{"compound": "Se", "space_group": "P3121", "experimental value": "shear modulus = 9.2 GPa (trigonal, isotropic value for single-crystal data), Young's modulus = 23.4 GPa (trigonal, isotropic value calculated from elastic data), C11 = 18.7 GPa (hexagonal, single crystal, 300 K), C12 = 6.6 GPa (at room temperature, on a single crystal), C13 = 20.2 GPa (at room temperature, on a single crystal)", "method": "r2SCAN meta-GGA", "remark": "doubtful: it relaxed to a cell whose proportions differ from the given one's by over 8%", "arithmetic mean of the Voigt and Reuss shear moduli [GPa]": 7.79, "modulus of elasticity (Hill average) [GPa]": 19.77, "C11 [GPa]": 13.58, "C12 [GPa]": 5.45, "C13 [GPa]": 13.96}
{"compound": "Li2BiNbO6", "space_group": "No. 38", "system": "+1.5% uniaxial strain parallel to [010]", "method": "DFT (PBE)", "maximum first-shell bond length around niobium [Å]": 2.004, "mean transverse normal strain [%]": -0.411}
{"compound": "TaMoCo4", "space_group": "No. 216", "method": "SevenNet-l3i5 (machine-learned potential)", "lowest optical-branch frequency at the BZ center (negative for an imaginary mode) [cm-1]": 54.46}
{"compound": "Hf2ZrNbN4", "space_group": "Cmmm", "system": "-4.5% uniaxial strain along [001]", "method": "r2SCAN meta-GGA", "atomic volume [Å³/atom]": 11.3}